Simulation summary

When 24R-SiC (+2.4% biaxial strain in the (0001) plane) is calculated with MEAM (force field), the volume is 10.8 Å³/atom. Experimentally, unstrained SiC (24-layer polytype, R3m) has a volume of 10.37 Å³/atom (diffraction). We ran PET-MAD-S 1.6 (machine-learned potential) on Sr2ZnWO6 [P21/c] (+1.5% uniaxial strain along [010]) and found that its volume is 12.6 Å³/atom. When unstrained Sr2ZnWO6 (P21/c) is measured, the volume is 12.52 Å³/atom (diffraction).